First-principles data

Formula; Symmetry; System; Method; Remark; Result; measured
Hf3WO8; Immm; -; SevenNet-l3i5 (machine-learned potential); -; average volume per atom 12.7 A^3/atom; -
K4SeSO6; P3m1; -; r2SCAN; -; average volume per atom 18.4 A^3/atom; -
Ba2Sc2O5; P4/mmm; -; CHGNet 0.3.0 (machine-learned potential); -; average volume per atom 16.2 A^3/atom; -
BaSnF4 (barium tetrafluorostannate); Amm2; -; PBEsol; -; "hole conductivity effective mass (directional harmonic mean) 2.074 m₀; modulus of rigidity (Hill average) 17.68 GPa; VRH-averaged elastic modulus E 46.67 GPa; Poisson's ratio (Voigt–Reuss–Hill average) 0.320; longitudinal sound velocity vl (polycrystalline) 3.679 km s⁻¹"; -
Hf4RhCd; P4/mmm; -; LDA; -; computed band gap 0.00 eV; -
BeCdSSe; Pmc21; -; MS0; -; average volume per atom 20.8 A^3/atom; -
Na2Li2BaP2; R-3m; -; LDA; -; computed band gap 0.80 eV; -
BaPtPb3; I4mm; -; optPBE-vdW; -; computed band gap 0.00 eV; -
NiSe2 (nickel diselenide); P-3m1; under biaxial strain of +2.4% in the (0001) plane; HSE06+D3(BJ); -; "density of states N(E) averaged over approximately EF ± 0.2 eV 0.355 states/eV per atom; average electron speed at the Fermi level 5.591 10⁵ m/s; E_strain 12.39 meV/atom; average in-plane stress (tensile positive) 4.890 GPa"; -
B1 magnesium selenide; -; -1.5% [111] uniaxial strain; PBEsol; -; "E_strain 1.549 meV/atom; σ (uniaxial, tension positive) -1.593 GPa"; -
Cs2Y2S3Te; P3m1; under biaxial strain of -3% in the (0001) plane; PBEsol; doubtful; static dielectric constant 13.4; -
Tl2SBr6; Fm-3m; -; LDA; -; "modulus of rigidity (Hill average) 12.37 GPa; VRH-averaged elastic modulus E 32.53 GPa; elastic modulus C11 39.73 GPa; elastic modulus C12 24.01 GPa; elastic modulus C44 16.77 GPa; highest zone-center phonon frequency of the computed cell 312.8 1/cm"; -
B2 NiMn; Pm-3m; +3% uniaxial strain along [001]; PET-OMat-S (machine-learned potential); without LO-TO splitting; ω_max(Γ) 245 1/cm; -
Pd2SiGeS8; P-1; -; rVV10; doubtful; electron effective mass 0.46 m₀; -
TiNb2B4; Immm; -; HSEsol; -; density of states N(E) averaged over approximately EF ± 0.2 eV 0.143 states/eV per atom; -
CdHg3Te4; I-42m; at 2 GPa; Stillinger-Weber (force field); -; min. optical phonon freq. at Γ (imag. as negative) 56.46 1/cm; -
Sc3CuGa5; P-62m; -; HISS+SOC; -; computed band gap 0.00 eV; -
SnGe4C; P3m1; -; LDA; -; "density of states N(E) averaged over approximately EF ± 0.2 eV 0.214 states/eV per atom; modulus of rigidity (Hill average) 40.87 GPa; VRH-averaged elastic modulus E 104.3 GPa; elastic modulus C11 119.9 GPa; elastic modulus C12 56.43 GPa; elastic modulus C13 42.66 GPa"; -
double perovskite strontium aluminum niobate; -; -; PBEsol; -; median energy of optical transitions 8.290 eV; -
Sn2CdO2Cl2; C2/m; -; rVV10; -; electron effective mass 0.49 m₀; -
BaSr3SbBr5; Imm2; under biaxial strain of -0.8% in the (010) plane; r2SCAN; -; "min. optical phonon freq. at Γ (imag. as negative) 38.26 1/cm; mean high-frequency relative permittivity 3.886; orientationally averaged refractive index in the long-wavelength limit 1.971"; -
SiC (silicon carbide); Imm2; under biaxial strain of +2.25% in the (010) plane; GFN1-xTB (tight binding); -; computed direct band gap 1.796 eV; unstrained SiC (3C, F-43m): smallest direct gap = 6.0 eV (298 K)
Sn4As7N; R3; -; r2SCAN; -; average volume per atom 22.6 A^3/atom; -
AlH3; R-3c; -; PET-OMAD-S (machine-learned potential); -; average volume per atom 8.0 A^3/atom; AlH3 (Pnnm): volume = 9.52 Å³/atom (293 K, diffraction)
SnGeSi2O8; Immm; -; r2SCAN; without LO-TO splitting; ω_max(Γ) 912 1/cm; -
SrPtAs2; P2/m; -; r2SCAN; -; B0 65 GPa; -
CsKLi2ZrTe4; P2; -; PET-OMAD-S (machine-learned potential); -; "modulus of rigidity (Hill average) 6.66 GPa; VRH-averaged elastic modulus E 17.07 GPa; Poisson's ratio (Voigt–Reuss–Hill average) 0.282; longitudinal sound velocity vl (polycrystalline) 2.307 km s⁻¹; vt (polycrystal) 1.270 km s⁻¹; θD from elastic constants 128.6 K"; -
HfCo3Al2; P4/mmm; -; PBEsol; -; computed band gap 0.00 eV; -
ZrSe2 (zirconium diselenide); R-3m; -; rVV10; -; min. optical phonon freq. at Γ (imag. as negative) 90.62 1/cm; -
Mg3Zn4O7; R3m; under biaxial strain of +3% in the (0001) plane; MACE-MPA-0 (machine-learned potential); -; "E_strain 15.78 meV/atom; average in-plane stress (tensile positive) 6.544 GPa"; -
RhAlCu6; P4/mmm; -; PET-OMat-S (machine-learned potential); -; enthalpy of formation -0.09 eV/atom; -
TaWMoN3; R3; -; vdW-DF-cx; -; density of states N(E) averaged over approximately EF ± 0.2 eV 0.489 states/eV per atom; -